Simulation summary

- tetragonal CHN (I4mm), at 1 GPa: DFT-LDA average volume per atom 9.9 Å³ per atom
- Fe2Co2Pd3 (R3m), +0.8% biaxial strain in the (0001) plane: hybrid DFT (HSE06) DOS within ~0.2 eV of EF 0.396 states/eV per atom, spin polarization ratio near the Fermi energy -42.40 %, largest local magnetic moment (spin contribution) 3.386 μ_B
- trigonal GaAl2P2As (P3m1): hybrid DFT (HSE06) lattice parameter a 3.907 angstrom, c lattice constant 19.26 angstrom, theoretical density 3.398 g/cm3, nearest-neighbor distance averaged over all atoms 2.385 angstrom
- trigonal TiSn3SSe7 (P3m1), at 4 GPa: r²SCAN+D3(BJ) lattice parameter a 3.686 angstrom, c lattice constant 23.03 angstrom, theoretical density 6.058 g/cm3, nearest-neighbor distance averaged over all atoms 2.622 angstrom, distance from tin to the closest atom in its first coordination shell 2.570 angstrom, first-shell Sn bond distance (max.) 2.663 angstrom
- In8P7Sb (P-4m2): DFT (PBEsol) lowest zone-centre optic mode frequency (negative when imaginary) 49.00 cm⁻¹
- Co3N (P6322), -1% biaxial strain in the (11-20) plane: DFT (r2SCAN) (remark: doubtful) strain energy per atom 2.235 meV/atom, average in-plane normal stress (+ tensile, − compressive) -3.777 GPa
- KLaTi2O6 (C2/m): SevenNet-l3i5+D3(BJ) (machine-learned potential) shear modulus (VRH average) 35.85 GPa, polycrystalline Young's modulus (Hill) 95.48 GPa, ν_VRH 0.332, vL (polycrystal) 6.268 km s⁻¹, isotropic aggregate VS 3.147 km s⁻¹, Debye characteristic temperature from elastic data 409.0 K
- monoclinic C4H10F4GeS2 (P2_1/c), at 6 GPa: PBEsol+D3(BJ) conduction-band effective mass 1.82 mₑ
- monoclinic C31H19N3 (Cc), -0.5% biaxial strain in the (001) plane: r²SCAN+D3(BJ) (remark: doubtful: the cell isn't fully relaxed) conduction-band effective mass 6.42 mₑ
- rhombohedral SbNiCl6 (R-3), at 3 GPa: DFT-LDA DOS within ~0.2 eV of EF 0.398 states/eV per atom, spin polarization ratio near the Fermi energy 72.61 %, largest local magnetic moment (spin contribution) 0.664 μ_B
- TiP2O6F2 (P-3): vdW-DF-C09 (remark: doubtful) conduction-band effective mass 2.18 mₑ
- HfPdNiAl (P-6m2): rSCAN average volume per atom 15.5 Å³ per atom
- tetragonal W3Pd2 (I4/mmm), +3% biaxial strain in the (110) plane, other dimensions held: r²SCAN+SOC DOS within ~0.2 eV of EF 0.745 states/eV per atom
- monoclinic Cd3PbS2Te2 (Pm): hybrid DFT (HSE06) average distance from the Pb site to its 4 nearest neighbors 2.976 angstrom
- orthorhombic Al2SiO5 (Cmcm): DFT (r2SCAN) isotropic aggregate VS 5.934 km s⁻¹, Debye characteristic temperature from elastic data 938.3 K [observed: Al2SiO5 (Pnma): Debye temperature = 809 K (single crystal, from elastic constants, mean sound speed from measured single-crystal elastic constants); Al2SiO5 (andalusite, Pnnm): transverse speed of sound = 5.572 km/s (single crystal, Reuss average from single-crystal constants, Brillouin scattering)]
- tetragonal AgCuHgSnS4 (I-4): hybrid DFT (HSE06) theoretical lowest direct bandgap 0.778 eV
- cubic Sr6AlInO2 (Fm-3m), +1.5% biaxial strain in the (001) plane: DFT (r2SCAN) theoretical electronic band gap 0.00 eV
- HfZrTi2Pd4Cu4In4 (I-42m): PET-OMat-S (machine-learned potential) (remark: without LO-TO splitting) maximum zone-center phonon frequency (no LO-TO splitting) 213 cm⁻¹
- tetragonal SrMoFeP2 (I-4m2): DFT (r2SCAN) theoretical density 5.345 g/cm3, nearest-neighbor distance averaged over all atoms 2.553 angstrom, lattice parameter a 3.858 angstrom, c lattice constant 12.58 angstrom, average distance from the Mo site to its 4 nearest neighbors 2.381 angstrom
- bcc nickel: CHGNet 0.3.0 (machine-learned potential) structural energy difference ΔE relative to the fcc phase 76.98 meV/atom
- rhombohedral V4WC4P (R-3m): PET-MAD-S 1.6 (machine-learned potential) compression modulus 255 GPa
- In3TiSn2O6 (C2/m), C2/m order with 56% unlike pairs: DFT (PBEsol) theoretical electronic band gap 0.00 eV
- rutile germanium dioxide, +0.5% uniaxial strain along [100]: PBE0@PBE theoretical electronic band gap 4.17 eV [observed: unstrained GeO2 (rutile, P42/mnm): band gap = 4.68 eV]
- tetragonal PdGa2Br4Cl2 (I4/mmm): DFT (PBEsol) average volume per atom 25.4 Å³ per atom